N12-SX predicts that LaAuZn2Ge (#44) has a theoretical energy band gap of 0.00 eV.

DD-RSH-CAM gives TeAsCl (P63mc) (+1.2% uniaxial strain along [1-100]) a theoretical energy band gap of 1.71 eV.

HSE12 gives Ag2In2SeS3 (C2) a theoretical energy band gap of 1.73 eV.

HSE12s gives YRuAl2 (#63) (in the YCoAl2 lattice) a theoretical energy band gap of 0.00 eV.

Experiment gives unstrained AgGaSe2 (I-42d) a band gap of 1.7 eV (optical absorption edge). evGW0@r²SCAN predicts that chalcopyrite AgGaSe2 ([110] axis strained uniaxially by +2.4%) has a theoretical energy band gap of 1.38 eV.

HISS gives ZrNb2CN2 (#139) a theoretical energy band gap of 0.00 eV.

vdW-DF2 predicts that Cu3Si2 (#166) has a theoretical energy band gap of 0.00 eV.

DFT-PBEsol predicts that KTaAs2 (#122) (+1.6% biaxial strain in (001), no Poisson relaxation) has a theoretical energy band gap of 0.57 eV.

hybrid DFT (HSE06) predicts that Ba2Zn2SiIn (#187) has a theoretical energy band gap of 0.00 eV.

hybrid DFT (HSE06) gives PbHgBe2Te4 (#156) a theoretical energy band gap of 0.00 eV.

r²SCAN+rVV10 gives SrCa3Cu (Pm-3m) (on the lattice of SrCa3Pt) a theoretical energy band gap of 0.00 eV.

r²SCANh predicts that Sr6Ca2N4Se (#160) has a theoretical energy band gap of 0.86 eV.

DSH predicts that ScGaN2 (Pmc21) has a theoretical energy band gap of 3.99 eV.

Experiment gives TaO2F (Pm-3m) an optical gap of 4.1 eV (powder, diffuse reflectance). HISS gives TaO2F (#74) a theoretical energy band gap of 4.95 eV.

ωB97X gives BaCaPI (#160) a theoretical energy band gap of 6.66 eV.

DFT (r2SCAN) predicts that InWO4 (Cmmm) has a theoretical energy band gap of 0.00 eV.

r²SCAN+rVV10 predicts that Y2LiSi2 (#127) has a theoretical energy band gap of 0.00 eV.

hybrid DFT (HSE06) predicts that CuGaCl4 (#82) has a theoretical energy band gap of 3.90 eV.

DFT (r2SCAN) gives WTaSi2 (#187) (in the WMoSi2 lattice) a theoretical energy band gap of 0.00 eV.

WC gives BaAuZn2 (#166) (in the BaPdZn2 lattice) a theoretical energy band gap of 0.00 eV.

MS-B86bl gives K6Cu2IBr3 (C2) (on the lattice of K6Au2IBr3) a theoretical energy band gap of 2.51 eV.

DFT (r2SCAN) predicts that PdAlF6 (#12) has a theoretical energy band gap of 0.00 eV.

DFT (LDA) gives Cs2PbBrI3 (#71) (+1.6% biaxial strain in (001), no Poisson relaxation) a theoretical energy band gap of 1.85 eV.

M08-SO predicts that ordered Cs0.5Rb0.5K2TeH (#139) ([110] axis strained uniaxially by -1.5%) has a theoretical energy band gap of 4.70 eV.